Calculated properties

| crystal | space group | system | measured | theory | remark | result |
|---|---|---|---|---|---|---|
| Lu$_{2}$TaNbO$_{8}$ | P2 | -2.25% uniaxial strain along [100] | - | WC | - | calculated energy gap 3.67 eV |
| ordered Sn$_{0.5}$Ge$_{0.5}$O$_{2}$ | I$\bar{4}$ | on the lattice of SnSiO4 | - | revPBE | doubtful | directionally averaged hole effective mass (harmonic mean) 5.385 mₑ |
| B2 MgLa | Pm$\bar{3}$m | - | volume 31.17 Å³/atom (diffraction) | PBEsol | - | average volume per atom 29.8 Å³/atom |
| TiCoAgAl | P4mm | -3.6% biaxial strain in the (001) plane | - | PBEsol | without LO-TO splitting | highest-frequency Γ mode without LO–TO splitting 317 cm^-1 |
| β-CoAl | - | - | - | optB88-vdW | - | average volume per atom 11.7 Å³/atom |
| RuBi$_{2}$ | Pnnm | on the lattice of RuSb2 | - | PET-MAD-S 1.6 (machine-learned potential) | - | compression modulus 178 GPa |
| SrPbTi$_{2}$O$_{6}$ | P4/mmm | -1% biaxial strain in the (001) plane | - | PBEsol | doubtful | electron effective mass 0.61 mₑ |
| NbNiSi | P4222 | - | - | PBE | - | DOS within ~0.4 eV of E$_{F}$ 0.852 states/eV per atom; energy per atom referenced to the F$\bar{4}$3m atomic arrangement 304.4 meV/atom |
| YScInN$_{3}$ | P3m1 | -1.6% biaxial strain in the (10-10) plane | - | PET-OMat-S (machine-learned potential) | - | E(ε) − E(0) 7.260 meV/atom; mean in-plane stress σ$_{∥}$ (positive = tensile) -5.725 GPa |
| NaCl-type SrSe | - | at 1 GPa | SrSe (NaCl structure, Fm-3m) at ambient pressure: smallest direct gap 4.47 eV (2 K, at X) | HSE06@PBE | - | calculated smallest direct gap 3.750 eV |
| BeGa$_{2}$O$_{4}$ | P2$_{1}$/m | +3.6% biaxial strain in the (001) plane, other dimensions held | - | PBE | - | calculated smallest direct gap 2.329 eV |
| HfZr$_{3}$Au$_{6}$In$_{6}$ | I$\bar{4}$2m | -2.4% biaxial strain in the (001) plane | - | PBE | - | DOS within ~0.4 eV of E$_{F}$ 0.637 states/eV per atom; mean in-plane stress σ$_{∥}$ (positive = tensile) -3.623 GPa |